Formula  Symmetry  System  experiment  Functional  Remark  Result
SrCa₂O₃  No. 164  (101̄2) slab  -  G0W0 from r2SCAN, with the vacuum from r2SCAN  -  ionisation energy by G0W0 5.52 eV; electron affinity by G0W0 -0.49 eV
TlAlI₄  No. 14  (011) slab  -  band alignment in G0W0 (on r2SCAN's bands)  about 0.3 eV less on a face of like energy  ionisation energy by G0W0 8.03 eV; electron affinity by G0W0 at the most stable face 2.65 eV
K₄ThO₄  No. 12  (001) slab  -  band alignment in G0W0 (on r2SCAN's bands)  -  ionisation energy by G0W0 2.98 eV; electron affinity by G0W0 -0.33 eV
CaEr₂Te₄  No. 10  (111) slab  -  band alignment in G0W0 (on r2SCAN's bands)  4f levels left out  ionisation energy by G0W0 5.80 eV; electron affinity by G0W0 3.99 eV; margin for making hydrogen at pH 7 by G0W0 0.04 eV; margin for making oxygen at pH 7 by G0W0 0.54 eV; limiting margin for splitting neutral water by G0W0 at the most stable face 0.04 eV
beta-tin selenide  -  (010) slab  SnSe (orthorhombic (GeS-type, Pnma)): ionisation energy = 4.92 eV ((100) face, XPS secondary cut-off), electron affinity = 4.03 eV ((100) face, photoemission plus optical absorption)  band alignment in G0W0 (on r2SCAN's bands)  the crystal distorts in a learned potential  ionisation energy by G0W0 4.90 eV; electron affinity by G0W0 at the most stable face 4.21 eV
orthorhombic lithium gallium selenide  -  (010) slab  -  band alignment in G0W0 (on r2SCAN's bands)  -  ionisation energy by G0W0 7.27 eV; electron affinity by G0W0 at the most stable face 3.44 eV
MgAs₄  No. 92  (103) slab  -  band alignment in G0W0 (on r2SCAN's bands)  about 0.5 eV less on a face of like energy  ionisation energy by G0W0 5.81 eV; electron affinity by G0W0 at the most stable face 4.23 eV
ordered InSb₀.₅P₀.₅  No. 122  (110) slab  -  band alignment in G0W0 (on r2SCAN's bands)  -  ionisation energy by G0W0 5.50 eV; electron affinity by G0W0 at the most stable face 4.78 eV
Bi₂O₂(SO₄)  No. 15  (100) slab  -  band alignment in G0W0 (on r2SCAN's bands)  -  ionisation energy by G0W0 6.08 eV; electron affinity by G0W0 1.51 eV
Sn2O3  P21/c  (100) surface  -  band alignment in G0W0 (on r2SCAN's bands)  -  ionisation energy by G0W0 6.40 eV; electron affinity by G0W0 3.34 eV
GeAs₂Se₄  No. 166  (0001) slab  -  band alignment in G0W0 (on r2SCAN's bands)  -  ionisation energy by G0W0 5.49 eV; electron affinity by G0W0 4.81 eV; margin for making hydrogen at pH 7 by G0W0 -0.79 eV; margin for making oxygen at pH 7 by G0W0 0.24 eV; limiting margin for splitting neutral water by G0W0 at the most stable face -0.79 eV
Na₄(AsO₄)(OH)  No. 62  (100) slab, atoms: as cut  -  band alignment in G0W0 (on r2SCAN's bands)  -  ionisation energy by G0W0 9.78 eV; electron affinity by G0W0 2.37 eV
LuBi₂O₄Cl  No. 123  (001) slab  -  band alignment in G0W0 (on r2SCAN's bands)  -  ionisation energy by G0W0 8.00 eV; electron affinity by G0W0 at the most stable face 4.98 eV
InSbSe  No. 62  (010) slab, atoms: as cut  -  band alignment in G0W0 (on r2SCAN's bands)  -  ionisation energy by G0W0 5.57 eV; electron affinity by G0W0 4.37 eV
dicalcium magnesium disilicate  No. 113  (001) slab  -  band alignment in G0W0 (on r2SCAN's bands)  -  ionisation energy by G0W0 6.02 eV; electron affinity by G0W0 at the most stable face -1.74 eV
Ag2CdSiTeS3  Cm  (111) surface  -  band alignment in G0W0 (on r2SCAN's bands)  a learned potential puts a cut that couldn't be used 0.06 J/m² lower  ionisation energy by G0W0 6.24 eV; electron affinity by G0W0 4.56 eV; margin for making hydrogen at pH 7 by G0W0 -0.53 eV; margin for making oxygen at pH 7 by G0W0 0.98 eV; limiting margin for splitting neutral water by G0W0 at the most stable face -0.53 eV
ordered Mg₀.₇₅Hg₀.₂₅Te  No. 215  (110) slab  -  band alignment in G0W0 (on r2SCAN's bands)  -  ionisation energy by G0W0 6.82 eV; electron affinity by G0W0 4.34 eV; margin for making hydrogen at pH 7 by G0W0 -0.31 eV; margin for making oxygen at pH 7 by G0W0 1.57 eV; limiting margin for splitting neutral water by G0W0 at the most stable face -0.31 eV
CdAlSbS  No. 29  (010) slab  -  band alignment in G0W0 (on r2SCAN's bands)  -  ionisation energy by G0W0 5.88 eV; electron affinity by G0W0 at the most stable face 3.73 eV
LaPSe₄  No. 11  (001) slab  -  band alignment in G0W0 (on r2SCAN's bands)  -  ionisation energy by G0W0 6.87 eV; electron affinity by G0W0 at the most stable face 4.57 eV
Lu2Sn2O7  Fd-3m  (110) surface  -  band alignment in G0W0 (on r2SCAN's bands)  a learned potential puts a cut that couldn't be used 0.45 J/m² lower  ionisation energy by G0W0 7.46 eV; electron affinity by G0W0 at the most stable face 2.43 eV
β-gallium oxide  -  (100) slab  electron affinity = 4 eV (single crystal, (100) face, photoemission spectroscopy)  band alignment in G0W0 (on r2SCAN's bands)  -  ionisation energy by G0W0 8.75 eV; electron affinity by G0W0 3.82 eV
magnesium scandium sulfide  No. 227  (100) slab  -  band alignment in G0W0 (on r2SCAN's bands)  -  ionisation energy by G0W0 6.94 eV; electron affinity by G0W0 at the most stable face 3.58 eV
CdGaSbS  No. 29  (010) slab  -  band alignment in G0W0 (on r2SCAN's bands)  -  ionisation energy by G0W0 5.66 eV; electron affinity by G0W0 at the most stable face 4.19 eV
ordered Ba₀.₇₅Ca₀.₂₅TiO₃  No. 107  (310) slab  -  band alignment in G0W0 (on r2SCAN's bands)  -  ionisation energy by G0W0 6.64 eV; electron affinity by G0W0 at the most stable face 2.92 eV